Computed values

HfPd2 (I4/mmm) was studied in PET-OMAD-S (machine-learned potential), where its VRH shear modulus G equals 49.01 GPa, its E<sub>Hill</sub> equals 133.7 GPa, its C<sub>11</sub> equals 195.3 GPa, its C<sub>12</sub> equals 168.2 GPa, its C<sub>13</sub> equals 124.6 GPa and its C<sub>33</sub> equals 251.6 GPa. half-Heusler MgPtSb was studied in LAK, where its volume equals 21 A^3/atom. MgGeN<sub>2</sub> (#156) ((0001)-plane biaxial strain: +0.75%) was studied in DFT-PBEsol (remark: doubtful: the gap is so narrow that the bands may be crossed or inverted), where its theoretical bandgap energy equals 0.1 eV. Experimentally, MgGeN2 (Pna21) has a band gap of 4.28 eV (film, optical transmittance). Within DFT-PBE, WGe<sub>2</sub>Ru (#225) is found to have a formation energy from the elements of 0.2 eV atom⁻¹. AlBN<sub>2</sub> (#8) ((001)-plane biaxial strain: +1%) was studied in rev-vdW-DF2, where its volume equals 9 A^3/atom. zincblende CdSe (#216) ((001)-plane biaxial strain: +0.8%) was studied in PBE+D3(BJ), where its strain energy E<sub>s</sub> equals 0.414 meV/atom and its avg. in-plane stress (+ = tension) equals 0.312 GPa. Within r2SCAN+SOC, TiTaWC<sub>3</sub> (#107) is found to have an out-of-plane (c-axis) ρλ product of 20.98 10⁻¹⁶ Ω m². Within DFT-PBEsol, AuCuSn<sub>2</sub> (#164) is found to have a lattice parameter a of 4.229 angstrom, a lattice constant c of 5.233 angstrom, a mass density of 10.20 g/cm3 and an average nearest-neighbor distance of 2.667 angstrom. Experimentally, it has a = 4.26, c = 5.269 Å (single crystal, X-ray diffraction). Within DFT-r2SCAN, Hf<sub>2</sub>ZrTiN<sub>4</sub> (#119) is found to have a C<sub>33</sub> of 571.3 GPa, a C<sub>44</sub> of 138.7 GPa, a Poisson's ratio (Voigt–Reuss–Hill average) of 0.241, a longitudinal wave velocity of the polycrystalline aggregate of 7.027 km s⁻¹, a speed of sound (shear waves, polycrystal) of 4.103 km s⁻¹ and a θ<sub>D</sub> from the mean sound velocity of 604.1 K. Within PBE0@PBE, Rb<sub>2</sub>HgO<sub>2</sub> (#139) (in the unit cell of Cs<sub>2</sub>HgO<sub>2</sub>) is found to have a theoretical bandgap energy of 4.2 eV. Within DFT-PBEsol, ScInN<sub>2</sub> (#160) (external pressure of 2.5 GPa) (remark: without LO-TO splitting) is found to have a highest Γ-point phonon frequency of 600 1/cm. Within PBE0, SiSn (P-6m2) (-0.8% biaxial strain in the (0001) plane) is found to have a theoretical bandgap energy of 1.4 eV.